Computed values

Task: estimate the DFT (PBEsol) result for a sheet of GeSi3H (with F for the outermost H).
Answer: mean nearest-neighbour (NN) spacing 2.089 Å, vertical distance between the top and bottom atoms 13.78 Å and first-neighbor distance from a substitutional site to the film's host atoms 1.620 Å

Q: What does MACE-MPA-0 (machine-learned potential) give for Au4Ag in R-3m?
A: The softest optical mode frequency at q = 0 (negative if unstable) is 28.32 cm-1.

Task: estimate the AM05 result for a (11-20) thin film of SrGaAl (roughly 11 Å in thickness, outermost Al sites occupied by Sn).
Answer: DOS near EF (about ±0.2 eV) 0.632 states/eV per atom

Task: estimate the DFT (PBEsol) result for Hf2V2TiN5 in Immm.
Answer: ΔHf -1.53 eV/atom

Task: estimate the DFT (PBE) result for a (001) thin film of PdAl (roughly 7 Å in thickness, outermost Al sites occupied by Hf).
Answer: work function Φ 3.62 eV

Q: What does DFT-LDA give for Sb6Se2Te7 in C2/m (remark: doubtful: it includes the strain energy of another functional's geometry)?
A: The ΔHf is -0.12 eV/atom.

Q: What does r2SCAN meta-GGA give for the (100) surface of TiCrO4 in Pmn2_1 (film 7.3 angstroms in thickness) (remark: doubtful: it includes the strain energy of another functional's geometry)?
A: The surface energy is 1.28 J/m².

Q: What does r2SCAN meta-GGA give for a sheet of BP in P63/mmc (2 layers)?
A: The E_vac − E_VBM is 5.35 eV.

Q: What does DFT (PBEsol) give for Cd3Hg3S3TeSe2 in P31m?
A: The bulk modulus is 53 GPa.

Q: What does DFT (PBEsol) give for TaGe2 in Fddd?
A: The mean atomic volume is 15.9 Å³/atom.
Experiment gives TaGe2 (P6222) a volume of 15.79 Å³/atom (diffraction).

Q: What does DFT (PBEsol) give for Te substituting for Sb in CuPt-ordered In2AsSb in R3m (1 in 7)?
A: The DOS near EF (about ±0.4 eV) is 0.143 states/eV per atom.

Q: What does DFT (PBEsol) give for the (11-20) surface of PdPtTe2 in P-3m1 (film 6.3 angstroms in thickness)?
A: The DOS near EF (about ±0.2 eV) is 0.463 states/eV per atom.

Q: What does DFT (PBE) give for the (010) surface of Nb2AsP in Imm2 (film 5.1 angstroms in thickness)?
A: The DOS near EF (about ±0.2 eV) is 0.972 states/eV per atom.

Q: What does DFT (PBEsol) give for Mn2NiO3 in P-3m1?
A: The calculated E_gap is 0.00 eV.

Q: What does DFT (PBEsol) give for the (010) surface of TaIrSi in Pnma (film 3.8 angstroms in thickness)?
A: The DOS near EF (about ±0.2 eV) is 0.797 states/eV per atom.

Task: estimate the DFT-LDA result for Ag incorporated on the Zn sublattice in Li4Zn4AsP3 in P-43m (substituted fraction x = 1/8) (remark: doubtful).
Answer: substitutional energy 0.83 eV

Task: estimate the DFT (PBEsol) result for Ga5AlP5N in Cm.
Answer: mean interatomic distance between nitrogen and its 4 nearest neighbouring atoms 2.055 Å and mean interatomic distance between phosphorus and its 4 nearest neighbouring atoms 2.336 Å

Task: estimate the HSE06@PBE result for the (110) surface of zincblende SiGe in F-43m (H-terminated 7.8 Å slab).
Answer: E_vac − E_VBM 4.89 eV

Task: estimate the DFT (PBEsol) result for KAg2SbTe4 in I-42m.
Answer: softest optical mode frequency at q = 0 (negative if unstable) -31.30 cm-1

Task: estimate the DFT (PBE) result for the (0001) surface of beta-Sn3N4 (film 8.7 angstroms in thickness).
Answer: surface energy 1.52 J/m²

Task: estimate the DFT (PBE) result for Ti2CN in P-3m1.
Answer: DOS near EF (about ±0.2 eV) 0.423 states/eV per atom and average electron speed at the Fermi level 3.750 10⁵ m/s

Q: What does DFT (PBEsol) give for MgCdSSe in P3m1?
A: The a is 4.162 Å, the c-axis length is 6.757 Å, the ρ is 4.058 g/cm³, the mean nearest-neighbour (NN) spacing is 2.522 Å and the mean interatomic distance between cadmium and its 4 nearest neighbouring atoms is 2.584 Å.

Q: What does PW91 give for SnSiGe2 in R3m?
A: The DOS near EF (about ±0.4 eV) is 0.081 states/eV per atom.

Task: estimate the PBE+U result for the (11-20) surface of MgZnSSe in P3m1 (film 6.1 angstroms in thickness).
Answer: E_vac − E_CBM 3.34 eV

Q: What does r2SCAN meta-GGA give for Cd2SSe in P4/mmm?
A: The ΔHf is -0.69 eV/atom.

Task: estimate the DFT (PBEsol) result for Ta3Nb4VC8 in Cm.
Answer: ΔHf -0.21 eV/atom

Q: What does DFT (PBEsol) give for P incorporated on the S sublattice in Co3S4 in Fd-3m (x_P = 6.25%) (remark: doubtful: the cells may differ in a second way, such as a distortion that only some of them made, so their differences needn't come from the stated change)?
A: The DOS near EF (about ±0.4 eV) is 0.613 states/eV per atom.

Task: estimate the HSE06@PBE result for the (11-20) surface of CuPt-ordered GaAlAs2 (film 10.1 angstroms in thickness).
Answer: calculated E_gap 1.35 eV

Q: What does PBE0@PBE give for the (110) surface of ZnSe (film 6.0 angstroms in thickness)?
A: The calculated direct gap Eg,dir is 3.683 eV.
Experiment gives bulk ZnSe (cubic, F-43m) a band gap of 2.6 eV.

Task: estimate the r2SCAN meta-GGA result for the (11-20) surface of TiAl in P-6m2 (film 5.7 angstroms in thickness) (remark: doubtful: it includes the strain energy of another functional's geometry).
Answer: surface energy 1.56 J/m²

Task: estimate the DFT (PBEsol) result for GaInO3 in R-3.
Answer: calculated E_gap 1.70 eV
As measured, GaInO3 (β-Ga2O3 type, C2/m) has a band gap of 3.3 eV (approximate).

Q: What does DFT (PBEsol) give for the (11-20) surface of hexagonal CsMgCl3 in P6_3/mmc (film 14.9 angstroms in thickness)?
A: The E_vac − E_CBM is 1.74 eV.